Simulation summary

Task: estimate the a Pourbaix diagram (r2SCAN, with tabulated energies of ions and oxides) result for Fe<sub>13</sub>Si<sub>2</sub> [P-1].
Answer: largest share of its atoms other than O and H that dissolve or leave as gas at pH 0 from −0.2 to 0.2 V 100 %, volume of the solids with oxygen that it turns into where it is least stable at pH 0 from −0.2 to 0.2 V, over its own 0.00 and largest driving force to decompose in water at pH 0 from −0.2 to 0.2 V 2 eV per atom